First-principles data

compound	symmetry	case	expt.	theory	remark	result
ScK$_3$Cl$_6$	Fm$\bar{3}$m, cubic	-	-	DFT (LDA)	-	volume per atom 27.9 Å³/atom
MgHgI4	P-4m2	+1.5% biaxial strain in the (001) plane, other dimensions held	-	PBE+D3(BJ)	-	lowest optical phonon frequency at Γ (imaginary shown as negative) 17.21 cm-1
Bi$_2$Te	P$\bar{3}$m1, trigonal	+1.5% equibiaxial strain in (0001)	-	SevenNet-l3i5 (machine-learned potential)	-	strain-induced change in total energy 2.357 meV per atom; direction-averaged in-plane stress σ$_{ip}$ (positive for tension) 0.694 GPa
ReMoSe$_4$	-	sheet, in-plane ε$_{xx}$ = ε$_{yy}$ = +1%	-	DFT (LDA)	-	electronic density of states near the Fermi level (within about 0.2 eV) 0.442 states/eV per atom; strain-induced change in total energy 1.971 meV per atom; average in-plane stress (tensile positive) 1.177 N/m
cubic RbCdCl3	Pm-3m	-	RbCdCl3 (Pnma): volume = 26.90 Å³/atom (diffraction)	DFT-PBE	-	volume per atom 29.3 Å³/atom
BiSbTe3	R3m	-	-	SevenNet-l3i5+D3(BJ) (machine-learned potential)	-	Hill-averaged shear modulus G$_H$ 16.23 GPa; aggregate Young's modulus Y (VRH) 42.51 GPa; C$_{11}$ 62.68 GPa; C$_{12}$ 24.06 GPa; C$_{13}$ 29.72 GPa; C$_{33}$ 45.46 GPa
SnGe$_2$N$_4$	Imma, orthorhombic	+2% equibiaxial strain in (001)	-	DFT (LDA)	-	electron effective mass m* 0.14 m_e
Pb$_4$C$_3$Ge	P$\bar{4}$m2, tetragonal	-3% equibiaxial strain in (001)	-	revPBE+D3(BJ)	-	direction-averaged in-plane stress σ$_{ip}$ (positive for tension) -2.747 GPa
wurtzite BP	P63mc	-	BP (F-43m): smallest direct gap = 4.25 eV (film, photo- and electroreflectance)	DFT-r2SCAN	-	calculated direct gap E$_g$,dir 2.904 eV
MgCd3O4	P3m1	-	-	DFT-PBEsol	-	ΔE$_f$ -1.39 eV/atom
CrAuTe$_2$	P$\bar{3}$m1, trigonal	-	-	DFT-r2SCAN	doubtful: it includes the strain energy of another functional's geometry	ΔE$_f$ -0.16 eV/atom
CuAu-ordered Ga$_{0.5}$Al$_{0.5}$N	-	-	-	PET-MAD-S 1.6 (machine-learned potential)	-	lowest optical phonon frequency at Γ (imaginary shown as negative) 264.2 cm-1
MoWS$_2$Se$_2$	Cm, monoclinic	+1.6% [010] uniaxial strain	-	GFN1-xTB (tight binding)	-	volume per atom 18.3 Å³/atom
α-zirconium	-	under 2 GPa pressure	Zr (hexagonal, P63/mmc) at ambient pressure: band gap = 0 eV (a metal, no gap)	DFT-PBEsol	-	calculated band gap 0.00 eV
CsAu3O2	P-3m1	-2.25% biaxial strain in the (10-10) plane	-	DFT-PBE	-	lowest optical phonon frequency at Γ (imaginary shown as negative) 23.89 cm-1; average electronic part of the relative permittivity 4.294; polarization-averaged long-wavelength refractive index 2.072
Sn$_2$SrPbO$_6$	Pmm2, orthorhombic	-	-	MACE-MPA-0+D3(BJ) (machine-learned potential)	-	ΔE$_f$ -2.05 eV/atom
Ta$_2$Si$_4$C$_5$Ge	P3m1, trigonal	-	-	DFT-PBE	-	electronic density of states near the Fermi level (within about 0.4 eV) 0.324 states/eV per atom
SnCs$_4$PI$_3$	P$\bar{6}$m2, hexagonal	+0.5% [0001] uniaxial strain	-	DFT-PBE	doubtful	strain-induced change in total energy 0.190 meV per atom
SnGeSe2	-	sheet	-	DFT-PBE	doubtful	CBM depth below vacuum 3.71 eV
MoNb$_2$N$_3$	P$\bar{3}$m1, trigonal	-	-	DFT-r2SCAN	-	volume per atom 10.5 Å³/atom
In$_2$GaAlO$_6$	No. 146	at 8 GPa	-	RPBE	-	directionally averaged hole effective mass (harmonic mean) 2.011 m_e
LaRhGe3	I4mm	-	-	SevenNet-0 (machine-learned potential)	-	volume per atom 20.3 Å³/atom
CuMnO2	P-1	+1.5% biaxial strain in the (001) plane	CuMnO2 (P-1): a = 2.88 Å (2 K, neutron powder diffraction, on the paper's own axes); unstrained CuMnO2 (crednerite, C2/m): density = 5.3 g/cm³	DFT-PBEsol	-	cell parameter a 2.888 angstrom; unit cell dimension b 3.130 angstrom; c lattice constant 5.824 angstrom; density ρ 5.478 g/cm³; mean nearest-neighbour (NN) spacing 1.844 angstrom; minimum first-shell coordination distance d$_{min}$ of Mn 1.914 angstrom
Ga$_2$ZnTi	P4/mmm, tetragonal	+1.5% [001] uniaxial strain	-	DFT-r2SCAN	-	electronic density of states near the Fermi level (within about 0.2 eV) 0.273 states/eV per atom; average Fermi velocity 6.954 10⁵ m/s